When tetragonal La₂Ir₄Sn₃Ge [P-4m2] is calculated with r2SCAN meta-GGA, the atomic volume is 21.2 Å³/atom.

When monoclinic Sr₁₀Cu₅WMo₄O₃₀ [C2/m] is calculated with r2SCAN meta-GGA, the atomic volume is 12.3 Å³/atom.

We ran r2SCAN meta-GGA on Ca5Ag5Zn2 [C2/m] and found that its atomic volume is 24.7 Å³/atom.

We ran r²SCAN+rVV10 on Na2MnGeSe4 [I-4] and found that its atomic volume is 26.2 Å³/atom.

When tetragonal La₂CoIn₈ [P4/mmm] is calculated with r2SCAN meta-GGA, the atomic volume is 24.9 Å³/atom.

When monoclinic IrSe₂F [C2/m] is calculated with r2SCAN meta-GGA, the atomic volume is 18.8 Å³/atom.

We ran r2SCAN meta-GGA on trigonal Pd₂CuZn₃ [P-3m1] and found that its atomic volume is 13.5 Å³/atom.

When tetragonal LaCu₂Ga₂ [I4/mmm] is calculated with r2SCAN meta-GGA, the atomic volume is 18.4 Å³/atom.

When tetragonal LaY₅Au₄ [P4/mmm] is calculated with r2SCAN meta-GGA, the atomic volume is 25.7 Å³/atom.

When orthorhombic PrCrB₄ [Pbam] is calculated with r2SCAN meta-GGA, the atomic volume is 10.7 Å³/atom.

We ran r2SCAN meta-GGA on monoclinic Li₅USe₅ [C2/m] and found that its atomic volume is 23.1 Å³/atom.

When Ac3RuO8 [C2/m] is calculated with r2SCAN meta-GGA, the atomic volume is 15.1 Å³/atom.

We ran r²SCAN+rVV10 on Ta3NbMoS10 [R3m] and found that its atomic volume is 19.3 Å³/atom.

When tetragonal Ni₁₄GaAs [P4/mmm] is calculated with r2SCAN meta-GGA, the atomic volume is 10.8 Å³/atom.

When Tm5Tl3 [P63/mcm] is calculated with r2SCAN meta-GGA, the atomic volume is 27.5 Å³/atom.

We ran r2SCAN meta-GGA on Y3MgCo8 [R3m] and found that its atomic volume is 15.0 Å³/atom.

We ran r²SCAN+U on Bi2NiPtO6 [R3] and found that its atomic volume is 12.6 Å³/atom.

Experiment gives K2HoWO4(PO4) (Ibca) a volume of 15.83 Å³/atom (293 K, diffraction). We ran r2SCAN meta-GGA on orthorhombic K₂HoWO₄(PO₄) [Ibca] and found that its atomic volume is 15.7 Å³/atom.

We ran r²SCAN+rVV10 on triclinic C₂₂H₂₄Cl₂N₂O₄ [P-1] and found that its atomic volume is 9.7 Å³/atom.

When cubic CrFe₃ [Pm-3n] is calculated with r2SCAN meta-GGA, the atomic volume is 12.2 Å³/atom.

We ran r2SCAN meta-GGA on triclinic NaMnVS₃ [P-1] and found that its atomic volume is 19.0 Å³/atom.

We ran r²SCAN+rVV10 on orthorhombic BaAu₂SnSe₄ [I222] and found that its atomic volume is 28.8 Å³/atom.

We ran r2SCAN meta-GGA on rhombohedral Mg₄IrPt₂ [R-3m] and found that its atomic volume is 17.1 Å³/atom.

We ran r2SCAN meta-GGA on monoclinic Bi₄MgO₉ [P2/c] and found that its atomic volume is 14.2 Å³/atom.

Experimentally, Na2CuF4 (P21/c) has a volume of 12.26 Å³/atom (diffraction). When monoclinic Na₂CuF₄ [P2₁/c] is calculated with r2SCAN meta-GGA, the atomic volume is 12.6 Å³/atom.

As measured, AuCl3 (P21/c) has a volume of 26.81 Å³/atom (diffraction). When monoclinic AuCl₃ [P2₁/c] is calculated with r²SCAN+rVV10, the atomic volume is 25.6 Å³/atom.

When monoclinic Mn₃SnO₆ [Pc] is calculated with r²SCAN+U, the atomic volume is 10.9 Å³/atom.

We ran r2SCAN meta-GGA on KPH2S2 [C2/c] and found that its atomic volume is 22.2 Å³/atom.

We ran r2SCAN meta-GGA on monoclinic NiPd₂Ga₈ [C2/m] and found that its atomic volume is 15.9 Å³/atom.

When monoclinic Pd₃AuZn₈ [C2/m] is calculated with r2SCAN meta-GGA, the atomic volume is 14.2 Å³/atom.

When orthorhombic Y₂Ni₂Au [Cmmm] is calculated with r2SCAN meta-GGA, the atomic volume is 19.0 Å³/atom.

In the lab, CaCuGe (Pna21) shows a volume of 19.46 Å³/atom (diffraction). When hexagonal CaCuGe [P-6m2] is calculated with r2SCAN meta-GGA, the atomic volume is 19.9 Å³/atom.